Calculated properties

With DFT (LDA), we obtain for the Cu₂Al₃(0001) surface [P3̄m1] (20.0 Å slab) an electron work function of 4.44 eV.
With DFT-PBEsol, we obtain for a slab cut parallel to the (110) plane of tantalum carbide (TaC) (thickness ≈ 8 Å, Ti substituted for the outermost Ta) an electron work function of 3.75 eV.
With DFT-PBE, we obtain for the (11-20) surface of ZnSiPAs [R3m] (9.7 Å film) an electron work function of 4.87 eV.
With DFT (LDA), we obtain for the TiMo₄(110) surface [I4/m] (5.0 Å slab) an electron work function of 3.73 eV.
Calculations on the Au₂AgSn(112̄0) surface [P6̄m2] (8.3 Å slab) with DFT (LDA) yield an electron work function of 4.63 eV.
Calculations on the CuZnS₂(112̄0) surface [P3m1] (7.5 Å slab) with DFT-r2SCAN yield an electron work function of 6.02 eV.
Calculations on a sheet of C with DFT (LDA) yield an electron work function of 4.49 eV.
With DFT-PBE, we obtain for the CoNiAsSb(112̄0) surface [P3m1] (5.6 Å slab) an electron work function of 4.63 eV.
Calculations on the Hf₄PtCd(100) surface [C2/m] (5.6 Å slab) with DFT-PBEsol yield an electron work function of 3.94 eV.
With DFT (LDA), we obtain for the FePdNi(010) surface [Imm2] (8.8 Å slab) an electron work function of 4.95 eV.
Calculations on the ordered Sc₀.₈Al₀.₂N(100) surface [C2/m] (18.0 Å slab) with DFT-PBEsol yield an electron work function of 3.24 eV.
With DFT-PBEsol, we obtain for the Nb₂WMo₂(110) surface [C2/m] (8.5 Å slab) an electron work function of 4.24 eV.
With DFT-PBEsol, we obtain for the Zr₂Ni(101) surface [I4/mcm] (10.0 Å slab) an electron work function of 3.61 eV.
Calculations on the (110) surface of CuSn4 [Ccce] (11.1 Å film) with MS2 yield an electron work function of 4.23 eV.
Calculations on the (100) surface of Pt3Au2Cu [C2/m] (4.3 Å film) with DFT-PBE yield an electron work function of 5.42 eV.
With DFT-PBEsol, we obtain for the (110) surface of B2 NiMn [Pm-3m] (10.1 Å film) an electron work function of 4.72 eV.
With vdW-DF-cx, we obtain for the (0001) surface of Cu3Sn [P63/mmc] (8.5 Å film) an electron work function of 4.49 eV.
With DFT-PBEsol, we obtain for the (11-20) surface of BiPd [P63/mmc] (4.3 Å film) an electron work function of 3.77 eV.
Calculations on the (001) face of iridium ditelluride (IrTe₂) [C2/m] (8.8 Å slab) with DFT-r2SCAN yield an electron work function of 4.63 eV. As measured, IrTe2 (P-3m1) has a work function of 5.3 eV (single crystal, (001) face, 298 K, photoemission secondary-electron edge).
Calculations on V_Se× (site 7 of 7) in a sheet of ordered SnS₀.₂₅Se₁.₇₅ (36 atoms/cell) with DFT-PBE (remark: doubtful) yield an electron work function of 5.06 eV.
Calculations on the ordered NiGe₀.₅Si₀.₅(010) surface [Pmc2₁] (16.9 Å slab) with DFT-PBE yield an electron work function of 4.10 eV.
With DFT-PBE, we obtain for the (101) face of ditantalum silicide (Ta₂Si) [I4/mcm] (3.9 Å slab) an electron work function of 4.16 eV.
Calculations on the TaTiRu₂(110) surface [P4/mmm] (4.3 Å slab) with DFT-PBE yield an electron work function of 4.44 eV.
With DFT-PBE, we obtain for the IrPtGe₂(100) surface [Pmn2₁] (5.5 Å slab) an electron work function of 4.74 eV.